{"compound": "monoclinic copper phosphide CuP2", "space_group": "P21/c", "method": "DFT-PBE", "lattice parameter along the a axis [Å]": 5.806, "length of lattice vector b [Å]": 4.828, "unit cell dimension c [Å]": 7.545, "ρ_calc [g/cc]": 4.269, "average distance from each atom to its closest neighbor [Å]": 2.229, "lattice parameter β (conventional cell) [deg]": 112.6, "measured": "a = 5.8, b = 4.806, c = 7.526 Å (X-ray diffraction, on the paper's own axes), density = 4.2 g/cm³"}
{"compound": "orthorhombic lithium copper mercury iodide LiCuHgI4", "space_group": "P222", "method": "DFT-PBEsol", "remark": "without LO-TO splitting", "highest Γ-point phonon frequency [cm^-1]": 354}